DFT results

According to HSE, Sc3Ga2N5 (Immm) has a calculated Eg of 1.99 eV.
According to WC, a (110)-oriented TiVC surface (I-42d) (7.3 Å film) has a calculated Eg of 0.00 eV.
According to BLYP, CaY3In8 (R3m) has a calculated Eg of 0.00 eV.
According to GGA-PBEsol, a (001)-oriented BaZnCl4 surface (Pbcn) (10.2 Å film) has a calculated Eg of 4.83 eV.
According to GGA-PBEsol, a (110)-oriented Nb4W5Mo surface (P4/mmm) (9.0 Å film) has a calculated Eg of 0.00 eV.
At the HSE level, a (010)-oriented MgCdZn2Se4 surface (Cm) (8.2 Å film) shows a calculated Eg of 2.87 eV.
According to HSE, a (101)-oriented L10 AuCu surface (19.9 Å film) has a calculated Eg of 0.00 eV.
At the r2SCAN+D3(BJ) level, SrO4Cl2 (Ccce) shows a calculated Eg of 2.73 eV.
According to r²SCAN, a (110)-oriented CsCl-type LaAg surface (Pm-3m) (10.6 Å film) has a calculated Eg of 0.00 eV. Experiment gives bulk LaAg (Pm-3m) a band gap of 0 eV (a metal, no gap).
At the HSE level, the (11-20) surface of Rb2YScS4 (P-3m1) (3.9 Å film) shows a calculated Eg of 3.87 eV.
At the HSE12 level, a (100)-oriented VMoTaO6 surface (P-421m) (9.5 Å film) (remark: doubtful) shows a calculated Eg of 0.51 eV.
According to vdW-DF3-opt2, HfWO4 (C2/m) has a calculated Eg of 0.00 eV.
According to DFT-LDA, the (11-20) surface of NiAs-type CoSb (P63/mmc) (5.7 Å film) has a calculated Eg of 0.00 eV.
According to HSE, the (100) surface of Ni8SnAs2 (P-1) (8.2 Å film) has a calculated Eg of 0.00 eV.
According to HSE, Mg3SnSTe3 (Cm) has a calculated Eg of 0.55 eV.
According to HSE, Lu3TeSe2H3 (R32) has a calculated Eg of 2.13 eV.